DFT results

| Compound | Space group | System | Method | Remark | Highest optical phonon frequency at Γ [cm^-1] | experimental value |
|---|---|---|---|---|---|---|
| CsLaTe2 | #160 | - | MACE-MPA-0+D3(BJ) (machine-learned potential) | without LO-TO splitting | 133 | - |
| rocksalt GaTe | - | +2.25% biaxial strain parallel to (001) | PET-MAD-S 1.6 (machine-learned potential) | without LO-TO splitting | 111 | unstrained GaTe (monoclinic, C2/m): highest zone-centre phonon 283.8 cm⁻¹ (angle-resolved polarized Raman) |
| S6TaZr2 | #164 | in the unit cell of TaZr2Se6 | r²SCAN+D3(BJ) | without LO-TO splitting | 346 | - |
| AlGeSe | R-3m | - | PET-OMat-S+D3(BJ) (machine-learned potential) | without LO-TO splitting | 409 | - |
| Cl6LuSb | #5 | - | PBEsol+D3(BJ) | without LO-TO splitting | 269 | - |
| BBiGa3P3 | #38 | - | DFT-PBEsol | without LO-TO splitting | 636 | - |
| BaMgSc2 | #225 | - | vdW-DF3-opt2 | without LO-TO splitting | 175 | - |
| CGaOY | #166 | [1-100] axis strained uniaxially by -4.5% | DFT-PBEsol | without LO-TO splitting | 650 | - |
| ellisite (AsS3Tl3) | - | - | DFT-r2SCAN | without LO-TO splitting | 354 | highest zone-centre phonon 357 cm⁻¹ (powder, 77 K, infrared absorption) |
| AgBr4Cu2K | #23 | - | DFT-r2SCAN | without LO-TO splitting | 294 | - |
| CsAgMgTe2 | I-4m2 | +3% uniaxial strain along [100], other dimensions held | PBEsol+D3(BJ)-ATM | without LO-TO splitting | 256 | - |
| Cu2MnSiSe4 | I-42m | -0.8% biaxial strain in the (001) plane | SevenNet-0 (machine-learned potential) | without LO-TO splitting | 362 | - |
| Cs2SrMgI2Br4 | I4/mmm | - | DFT-PBEsol | without LO-TO splitting | 236 | - |
| BCHf2 | #38 | - | DFT-r2SCAN | without LO-TO splitting | 562 | - |
| Al3CoRu2 | #123 | - | DFT-PBEsol | without LO-TO splitting | 385 | - |
| C2BrNO | P-1 | at 3 GPa | HSE06+D3 | without LO-TO splitting | 2392 | - |
| AlCl6Cs2K | #225 | - | DFT-PBEsol | without LO-TO splitting | 346 | - |
| CaNa2SSiTe3 | #8 | in the unit cell of CaAg2SiSTe3 | DFT-PBEsol | without LO-TO splitting | 497 | - |
| B2Y3 | #166 | - | r²SCAN+D3(BJ) | without LO-TO splitting | 482 | - |
| AlNb2V3 | #166 | - | DFT-r2SCAN | without LO-TO splitting | 454 | - |
| Al2Cd | #225 | - | PET-OMat-S (machine-learned potential) | without LO-TO splitting | 205 | - |
| PtAu3 | C2/m | +2.4% biaxial strain in the (001) plane | DFT-PBEsol | without LO-TO splitting | 161 | - |
| TiPt6Pd | P4/mmm | at 10 GPa | DFT-r2SCAN | without LO-TO splitting | 216 | - |
| F6GaNb | #149 | +0.8% biaxial strain parallel to (0001) | DFT-r2SCAN | doubtful: it relaxed to a cell whose proportions differ from the given one's by over 8%; without LO-TO splitting | 660 | - |
| S5SeTi3 | #146 | in the unit cell of Hf3S5Se | rVV10 | without LO-TO splitting | 284 | - |
| BiSbTe | #12 | at 1 GPa | r²SCAN+D3(BJ) | without LO-TO splitting | 143 | - |
| Sc2Zn4AlGa3 | C222 | - | DFT-r2SCAN | without LO-TO splitting | 321 | - |
| ordered Al0.5Ga1.5SSe2 | #8 | - | PET-MAD-S 1.6 (machine-learned potential) | without LO-TO splitting | 475 | - |
| ordered Mg0.25Zn0.75S0.75Se0.25 | #160 | - | DFT-PBEsol | without LO-TO splitting | 376 | - |
| ordered Mg1.5Zn0.5SiO4 | #8 | uniaxially strained by +3% along [001], zero transverse strain | DFT-HSE06 | without LO-TO splitting | 847 | - |
| ordered MgSnSe1.5Te0.5 | #8 | - | DFT-PBEsol | without LO-TO splitting | 235 | - |
| CsF3Sr | #167 | - | DFT-r2SCAN | without LO-TO splitting | 428 | - |